First-principles data

In the lab, SrO (Fm-3m) at ambient pressure shows a shear modulus of 60.7 GPa (240 K, Hill average of single-crystal elastic constants), a Young's modulus of 146.9 GPa (240 K, Hill average of single-crystal elastic constants) and a C12 of 42.5 GPa (single crystal, 240 K). In the lab, SrO (cubic, Fm-3m) at ambient pressure shows a C44 of 59 GPa (single crystal, 300 K). In the lab, SrO (rock salt, Fm-3m) at ambient pressure shows a C11 of 160.1 GPa (single crystal).
Task: estimate the PBEsol result for B1 SrO (at p = 3 GPa).
Answer: polycrystalline shear modulus in the Voigt-Reuss-Hill approximation 63.37 GPa, VRH-averaged elastic modulus E 158.8 GPa, single-crystal elastic constant C11 215.8 GPa, single-crystal elastic constant C12 52.98 GPa and single-crystal elastic constant C44 53.55 GPa

Q: What does PBEsol give for Pt?
A: The conduction-electron mean free path at room temperature is 5.828 nm.

Q: What does r2SCAN give for RuCu2Al [P-3m1]?
A: The single-crystal elastic constant C33 is 335.4 GPa, the single-crystal elastic constant C44 is 68.25 GPa, the direction-averaged ωp is 5.785 eV, the Drude plasma frequency for light polarized in the basal plane is 6.234 eV, the bare c-axis plasma frequency ωp,c is 4.760 eV and the directionally averaged resistivity–mean free path product is 7.842 10⁻¹⁶ Ω m².

Q: What does LDA give for HfSiC2 [R3m] ((0001) biaxial strain, ε = -0.5%)?
A: The cell volume per atom is 12.6 Å^3/atom.

In experiments on unstrained FeSe2 (Pnnm), the volume is 16.52 Å³/atom (198 K, diffraction).
Task: estimate the PBEsol result for marcasite-type FeSe2 (uniaxial strain ε = -1% along [001]).
Answer: cell volume per atom 15.8 Å^3/atom

Q: What does PBE+SOC give for VAl3 [I4/mmm] (on the lattice of NbAl3)?
A: The theoretical band gap Eg is 0.00 eV.

Task: estimate the PBE result for Ga2AlAs2Sb [I-4m2].
Answer: cell volume per atom 25.7 Å^3/atom

Task: estimate the PBEsol+D3 result for ordered Mg0.5Zn0.5Se [P3m1].
Answer: theoretical lowest direct bandgap 1.850 eV

Q: What does PET-OMAD-S (machine-learned potential) give for WV2Ru intermetallic [Fm-3m]?
A: The bulk modulus B0 is 248 GPa.

Task: estimate the PBE result for Ru3Ag intermetallic [P4/mmm].
Answer: cell volume per atom 14.7 Å^3/atom

Experiment gives unstrained GaAs (F-43m) a highest zone-centre phonon of 269 cm⁻¹ (far-infrared ellipsometry).
Q: What does LDA give for GaAs (gallium arsenide) (uniaxial strain ε = +2.4% along [110]) (remark: without LO-TO splitting)?
A: The top zone-centre optical mode is 272 cm⁻¹.

When ZnS (F-43m) is measured, the electron mass is 0.2 m_e (infrared cyclotron resonance in pulsed fields).
Q: What does r2SCAN give for sphalerite (ZnS)?
A: The CBM effective mass is 0.20 m0.

Task: estimate the PBEsol result for ordered Mg0.5Zn0.5O [P-4m2] ((100) biaxial strain, ε = -0.8%).
Answer: directionally averaged hole effective mass (harmonic mean) 0.817 m0, polycrystalline shear modulus in the Voigt-Reuss-Hill approximation 41.07 GPa, VRH-averaged elastic modulus E 112.0 GPa, E_strained − E_unstrained 1.307 meV/atom and average in-plane stress (tensile positive) -1.766 GPa

Q: What does PBE give for theta-TaN [P-6m2] (+2.25% uniaxial strain along [1-100], other dimensions held)?
A: The average DOS within approximately ±0.2 eV of the Fermi level is 0.031 states/eV per atom, the E_strained − E_unstrained is 10.53 meV/atom and the applied uniaxial stress (σ > 0 for tension) is 13.45 GPa.

Q: What does PBEsol give for Ti2RuAl intermetallic [P4/mmm]?
A: The bulk modulus B0 is 161 GPa.

Task: estimate the PET-OMAD-S (machine-learned potential) result for InSc2N3 (indium scandium nitride) [P3m1].
Answer: polycrystalline shear modulus in the Voigt-Reuss-Hill approximation 45.75 GPa, VRH-averaged elastic modulus E 123.7 GPa, single-crystal elastic constant C11 217.5 GPa, single-crystal elastic constant C12 108.9 GPa, single-crystal elastic constant C13 93.39 GPa and single-crystal elastic constant C33 222.0 GPa

When unstrained NbN (phase not stated) is measured, the resistivity is 58 μΩ cm.
Task: estimate the PBEsol result for δ′-NbN [P63/mmc] (+2% biaxial strain in the (0001) plane, other dimensions held).
Answer: electron-phonon resistivity at 300 K 16.7 μΩ-cm

Q: What does LDA give for hcp Cd [P63/mmc]?
A: The average DOS within approximately ±0.2 eV of the Fermi level is 0.212 states/eV per atom and the average Fermi velocity is 14.40 10⁵ m/s.

Task: estimate the PBEsol result for AlBNAs [R3m] ((10-10) biaxial strain, ε = +0.8%).
Answer: E_strained − E_unstrained 1.718 meV/atom and average in-plane stress (tensile positive) 2.828 GPa

Q: What does WC give for ordered Sc0.5Al0.5N [P4/mmm]?
A: The directionally averaged hole effective mass (harmonic mean) is 0.273 m0.

Task: estimate the PBE result for Cs3RbF4 [Pm-3m].
Answer: cell volume per atom 28.1 Å^3/atom

Q: What does LDA give for KNaTe [P4/nmm] (remark: without LO-TO splitting)?
A: The top zone-centre optical mode is 194 cm⁻¹.

Task: estimate the LDA result for Ir3Pt intermetallic [P-6m2].
Answer: average DOS within approximately ±0.2 eV of the Fermi level 1.324 states/eV per atom and average Fermi velocity 4.332 10⁵ m/s

In experiments on ScN (Fm-3m), the bulk modulus is 221 GPa (powder, synchrotron XRD in a diamond anvil cell to 53.9 GPa).
Task: estimate the PBE result for rock-salt ScN.
Answer: bulk modulus B0 202 GPa

As measured, Pd (Fm-3m) has a shear modulus of 44 GPa (ultrasonic pulse-echo overlap), a Young's modulus of 112 GPa (in tension), a C11 of 227.1 GPa (single crystal, 300 K), a C12 of 176.1 GPa (0 K, adiabatic), a C44 of 71.7 GPa (fcc, 298 K) and a Poisson's ratio of 0.39 (296 K, annealed).
Q: What does EAM (force field) give for Pd?
A: The polycrystalline shear modulus in the Voigt-Reuss-Hill approximation is 49.38 GPa, the VRH-averaged elastic modulus E is 136.6 GPa, the single-crystal elastic constant C11 is 232.8 GPa, the single-crystal elastic constant C12 is 175.7 GPa, the single-crystal elastic constant C44 is 71.29 GPa and the ν (Hill average) is 0.383.

Q: What does PET-MAD-S 1.6 (machine-learned potential) give for fluorite-type CoSi2 [Fm-3m] (+1% uniaxial strain along [110])?
A: The E_strained − E_unstrained is 0.702 meV/atom and the applied uniaxial stress (σ > 0 for tension) is 1.861 GPa.

When Nb2AlC (P63/mmc) is measured, a = 3.107, c = 13.888 Å (X-ray diffraction) and the density is 6.5 g/cm³.
Task: estimate the PBEsol result for Nb2AlC MAX phase [P6_3/mmc].
Answer: cell parameter a 3.091 Å, c 13.84 Å, crystallographic density Dx 6.518 g cm⁻³ and mean nearest-neighbor separation 2.340 Å

Experimentally, NiB (Cmcm) has a volume of 8.02 Å³/atom (diffraction).
Q: What does rev-vdW-DF2 give for CrB-type NiB?
A: The cell volume per atom is 8.0 Å^3/atom.

Q: What does PBEsol give for ordered ZnS0.5Te0.5 [P-4m2]?
A: The cell volume per atom is 23.3 Å^3/atom.

Experiment gives InP (F-43m) a bulk modulus of 71 GPa (from measured elastic constants).
Q: What does PET-OMAD-S (machine-learned potential) give for InP (indium phosphide)?
A: The bulk modulus B0 is 63 GPa.

Q: What does PBE+rVV10L give for sudburyite (PdSb)?
A: The average DOS within approximately ±0.2 eV of the Fermi level is 0.450 states/eV per atom and the average Fermi velocity is 8.214 10⁵ m/s.

Task: estimate the r2SCAN result for AuCu I ((001) biaxial strain, ε = +1.5%).
Answer: average DOS within approximately ±0.2 eV of the Fermi level 0.289 states/eV per atom, average Fermi velocity 12.09 10⁵ m/s, direction-averaged ωp 8.998 eV, Drude plasma frequency for light polarized in the basal plane 9.171 eV, bare c-axis plasma frequency ωp,c 8.640 eV and directionally averaged resistivity–mean free path product 7.710 10⁻¹⁶ Ω m²